Calculated properties

Ga3Ge2 [No. 12] by r2SCAN meta-GGA => heat of formation 0.05 eV atom⁻¹
ErFe3N4 [P3121] by r2SCAN meta-GGA => heat of formation -0.51 eV atom⁻¹
Mn2GaPo [No. 139] by r2SCAN with spin-orbit coupling, self-consistent => MCA constant K from self-consistent r2SCAN calculations -6.33 MJ/m³, MAE per magnetic atom (r2SCAN, self-consistent) -1.742 meV
ZnCoO2 [R3m] by r2SCAN+U => calculated VBM–CBM gap 1.04 eV
ferroelectric lithium tantalate [No. 161] by r2SCAN meta-GGA => bulk elastic modulus 134 GPa [experiment: bulk modulus = 126.36 GPa (trigonal, 298 K, adiabatic, Hill average of single-crystal elastic constants)]
La2CuTiO6 [No. 29] by HSE06 hybrid DFT => largest site-resolved magnetic moment 0.68 μB, magnetisation μ0M 0.00 T, magnetic energy difference ΔE = E_other − EFM (lowest-energy other order) -164 meV per magnetic atom
ScSnSbS5 [No. 11] by r2SCAN+rVV10 => atomic volume 25.8 A^3/atom
Sr4Y4Mn2Fe3Zr3O24 [No. 9] by r2SCAN meta-GGA => largest site-resolved magnetic moment 3.86 μB, magnetisation μ0M 0.00 T, magnetic energy difference ΔE = E_other − EFM (lowest-energy other order) -81 meV per magnetic atom
AgInCr4Se8 [F-43m] by r2SCAN meta-GGA => bulk elastic modulus 72 GPa
GdIBr [No. 186] by r2SCAN+rVV10 => heat of formation -1.74 eV atom⁻¹
WBO4 [No. 141] by r2SCAN meta-GGA => calculated VBM–CBM gap 0.74 eV
ZrTiMn3Ni [No. 160] by r2SCAN meta-GGA => bulk elastic modulus 113 GPa
sodium nickel oxide (NaNiO2) [No. 15] by r2SCAN meta-GGA => atomic volume 9.7 A^3/atom [experiment: NaNiO2 (C2/m): volume = 9.98 Å³/atom (diffraction)]
CaOs2O6 [No. 62] by r2SCAN meta-GGA => shear modulus G 83 GPa, Young modulus 210 GPa
BiSc2AlTe5 [No. 6] by r2SCAN+rVV10 => heat of formation -0.95 eV atom⁻¹
KSrMnRuO6 [No. 216] by HSE06 hybrid DFT => calculated Eg (direct) 1.19 eV
CuVO3 [No. 204] by r2SCAN meta-GGA => shear modulus G 111 GPa, Young modulus 288 GPa
Zn3RuO5 [No. 25] by r2SCAN meta-GGA => net spin moment 0.00 μB/atom
Zr5Ge4 [No. 92] by r2SCAN meta-GGA => calculated density 7.13 g/cc, energy above the convex hull of competing phases -36 meV/atom, cohesive energy Ec 5.81 eV atom⁻¹, DOS(EF) 0.57 per eV per atom
Sc5C3As [No. 58] by r2SCAN meta-GGA => atomic volume 15.5 A^3/atom
La3MoS6 [No. 11] by HSE06+D3 => atomic volume 21.6 A^3/atom
Ni4SnAs3 [Cmcm] by r2SCAN meta-GGA => atomic volume 14.8 A^3/atom
InCr2BS6 [No. 14] by r2SCAN+rVV10 => heat of formation -0.80 eV atom⁻¹
CaHfO [No. 8] by r2SCAN meta-GGA => net spin moment 0.01 μB/atom